SiGe (P$\bar{3}$m1), (11$\bar{2}$0) biaxial strain, ε = +2.4%
functional: BLYP
remark: without LO-TO splitting
maximum zone-center phonon frequency (no LO-TO splitting): 434 cm⁻¹
expt.: Si0.5Ge0.5 (diamond-type random alloy, Fd-3m): highest zone-centre phonon = 490 cm⁻¹ (film, 300 K, Raman scattering)

TiNbO4 (P-4m2)
functional: SevenNet-0 (machine-learned potential)
remark: without LO-TO splitting
maximum zone-center phonon frequency (no LO-TO splitting): 553 cm⁻¹